Formula & Symmetry & Case & expt. & Method & Remark & Result \\
\hline
(1 1 0) MgLiSn surface & F$\bar{4}$3m & 4.5 Å film & - & DFT (LDA) & - & density of electronic states g(E) within roughly 0.2 eV on either side of the Fermi level 0.777 states/eV per atom \\
(0 1 0) HfTiO$_4$ surface & P2$_1$/m & 3.8 Å film & - & HSEsol & - & calculated direct gap E$_g$,dir 5.781 eV \\
(1 1 0) CrS$_2$ surface & I$\bar{4}$2d & 5.4 Å film & - & DFT (LDA) & doubtful: it includes the strain energy of another functional's geometry & E$_{surf}$ 0.22 J m-2 \\
Ta3CN2 & Amm2 & - & - & DFT (PBEsol) & - & density of electronic states g(E) within roughly 0.4 eV on either side of the Fermi level 0.252 states/eV per atom \\
lacunar spinel V$_4$GaS$_8$ & F$\bar{4}$3m & - & volume = 17.34 Å³/atom (diffraction) & SevenNet-l3i5 (machine-learned potential) & - & volume per atom 17.7 Å³/atom \\
4H-SnSe$_2$ & - & In-on-Sn substitution ($\mathrm{In_{Sn}}$), under -3% of biaxial strain in the (0001) plane, 1 in 8 & - & DFT (LDA) & doubtful & total spin magnetic moment of the cell 0.245 μ_B; largest single-site spin moment (m$_{max}$) 0.018 μ_B \\
HfZrTiN$_3$ & C2 & - & - & vdW-DF-cx & - & volume per atom 11.1 Å³/atom \\
(11$\bar{2}$0) BeGeAs$_2$ surface & R3m & 3.9 Å film & - & RPBE & doubtful: it includes the strain energy of another functional's geometry & E$_{surf}$ 0.43 J m-2 \\
Sr$_2$PbHfO$_6$ & Fm$\bar{3}$m & - & - & DFT (PBEsol) & - & Γ-point frequency of the computational cell's topmost phonon branch 811.8 cm^-1 \\
Ga$_2$CS & P3m1 & Zn-on-Ga substitution ($\mathrm{Zn_{Ga}}$) (3-fold site), under +2% of biaxial strain in the (0001) plane (on the ordered crystal's own axes), 1 in 18 & - & DFT (PBE) & - & a-axis lattice constant 3.607 Å; cell length c 6.197 Å; average distance from the impurity site to the 3 nearest atoms 2.140 Å; ΔV$_{atom}$/V$_{atom}$ 0.159 % \\
Pt & Fm-3m & (110) surface, 12.5 Å film & - & DFT (PBEsol) & - & mean nearest-neighbor separation 2.694 Å; slab thickness d between the centres of the outermost atoms 10.81 Å; shortest interatomic distance 2.668 Å \\
α-SnSe & Pnma & sheet, 3 layers & SnSe (orthorhombic (GeS-type, Pnma)): electron affinity = 4.03 eV ((100) face, photoemission plus optical absorption) & DFT (LDA) & - & electron affinity 4.00 eV \\
ScGeBiTe$_4$ & R3m & - & - & r2SCAN+rVV10 & - & a-axis lattice constant 4.240 Å; cell length c 41.37 Å \\
SnPtS$_2$TeSe & - & 2D form & - & DFT (PBEsol) & - & alloy formation energy referenced to the corresponding SnPtS$_2$Se$_2$ and SnPtS$_2$Te$_2$ sheets 1.446 meV/atom \\
KYS$_2$ & R$\bar{3}$m & - & volume = 25.54 Å³/atom (293 K, diffraction) & DFT (PBE) & - & volume per atom 26.0 Å³/atom \\
HfZrC2 & P4/mmm & (110) surface, 9.4 Å film & - & DFT (PBE) & - & density of electronic states g(E) within roughly 0.2 eV on either side of the Fermi level 0.177 states/eV per atom \\